First-principles data

magnesium orthogermanate in Fd-3m
functional: hybrid DFT (HSE06)
density of states effective mass for electrons m_de with the HSE06 hybrid functional: 0.35 m₀
N_v*K* (electrons, HSE06): 1
smallest principal electron effective mass (HSE06): 0.36 m₀
HSE06 electron effective mass along the heaviest direction: 0.36 m₀
HSE06 minimum direct CB1–CB2 splitting near the CBM: 1.53 eV
assured electron Fermi-surface complexity factor N_v*K* at the HSE06 level: 1

CuGaSeS in I212121
functional: DFT (r2SCAN)
enthalpy of formation: -0.64 eV/atom

Te7S2 in C2
functional: r2SCAN+rVV10
r2SCAN phonon thermal conductivity in the a direction at 300 K from Boltzmann transport theory: 0.87 W/(m·K)
κ_lat,b (300 K, BTE, r2SCAN): 1.05 W/(m·K)
κ_ph ∥ c (300 K, BTE, r2SCAN): 1.60 W/(m·K)
thermal-conductivity-weighted median phonon mean free path at 300 K from r2SCAN BTE calculations: 20.1 nm
directionally averaged lattice thermal conductivity κ_l at 300 K for a monoisotopic composition (Peierls–Boltzmann equation, r2SCAN): 1.18 W/(m·K)
τ_4ph⁻¹/τ_tot⁻¹ for heat-carrying modes (r2SCAN-BTE, T = 300 K): 7.9 %

Tl2Ag2HgZn3As4Se12 in P1
functional: DFT (r2SCAN)
ρ: 5.90 g/cm³
energy relative to competing phases: -6 meV/atom
cohesive energy E_c: 2.75 eV/atom

La2CuThO6 in P4/mmm
functional: DFT (r2SCAN)
bulk modulus B: 154 GPa

(103) TiW3 surface in Immm
functional: DFT (r2SCAN)
work function Φ: 3.90 eV

(102) ThSn2N surface in P4/nmm
functional: r2SCAN+rVV10
surface formation energy: 0.89 J m⁻²

vanadium hemicarbide in P-3m1
functional: DFT (r2SCAN)
phonon-limited resistivity at 300 K along the most conductive direction (r2SCAN, with any spin-orbit correction): 21.37 uOhm cm

RbNi2P2 in Cmcm
functional: DFT (r2SCAN)
magnetic moment per atom: 0.00 μ_B/atom

GdYCu2O4 in P-3m1, temperature: 300
functional: DFT (r2SCAN)
remark: without scattering by spins
r2SCAN Boltzmann-transport lattice thermal conductivity κ_l along the best-conducting direction at 300 K: 16.04 W/(m·K)
directionally averaged lattice thermal conductivity κ_l at 300 K for a monoisotopic composition (Peierls–Boltzmann equation, r2SCAN): 15.28 W/(m·K)
r2SCAN phonon thermal conductivity in the a direction at 300 K from Boltzmann transport theory: 14.50 W/(m·K)
κ_lat,b (300 K, BTE, r2SCAN): 14.50 W/(m·K)
κ_ph ∥ c (300 K, BTE, r2SCAN): 16.04 W/(m·K)

YMg5Zr4 in Cmmm
functional: DFT (r2SCAN)
ρ: 3.98 g/cm³
energy relative to competing phases: 50 meV/atom
cohesive energy E_c: 3.54 eV/atom
total DOS at the Fermi energy: 0.81 per eV per atom

Fe3Sn in P63/mmc
functional: OFR2
cell volume per atom: 13.6 Å³/atom
measured: volume 13.98 Å³/atom (diffraction)